Simulation summary

* tetragonal MgGa2S4 [I-4, tetragonal]: DFT-r2SCAN calculated energy band gap 3.36 eV
* rhombohedral CsClO3 [R3m, rhombohedral]: DFT-HSE06 calculated energy band gap 7.20 eV
* monoclinic NaBiO2 [C2/c, monoclinic], start: r²SCAN: GW (G0W0 from r2SCAN) calculated energy band gap 2.51 eV
* cubic Rb2BaPb [Fm-3m, cubic]: DFT-HSE06 calculated energy band gap 0.00 eV
* cubic Ba2MgF6 [Fm-3m, cubic]: DFT-HSE06 calculated energy band gap 8.69 eV
* orthorhombic Li2CuO2 [Immm, orthorhombic]: HSE06+D3 calculated energy band gap 3.55 eV
* cubic As2O5 [I2_13, cubic]: DFT-HSE06 calculated energy band gap 4.60 eV
* rhombohedral CaCdO2 [R-3m, rhombohedral]: r2SCANh calculated energy band gap 3.26 eV; vs measured: Cd0.5Ca0.5O (alloy, Fm-3m): optical gap 2.83 eV
* Zn3VSiN5 [P1]: an optimally tuned hybrid with spin-orbit coupling calculated energy band gap 2.96 eV
* tetragonal Na5LiSb2 [P-4m2, tetragonal]: DD-RSH-CAM with spin-orbit coupling calculated energy band gap 1.28 eV
* trigonal Pb2ZnF6 [P31c, trigonal]: DFT-PBEsol calculated energy band gap 4.53 eV
* KCu2Se2 [I4/mmm]: r2SCAN+rVV10 calculated energy band gap 0.00 eV
* tetragonal MgBeI4 [I-42m, tetragonal]: DFT-HSE06 calculated energy band gap 4.30 eV
* BeMn3O4 [P-43m]: r2SCAN+U calculated energy band gap 1.31 eV
* rock-salt CsF [Fm-3m]: DD-r2SCANH with spin-orbit coupling calculated energy band gap 10.11 eV; vs measured: band gap 10.0 eV
* tetragonal GaVO4 [I-4, tetragonal]: DFT-PBE calculated energy band gap 3.33 eV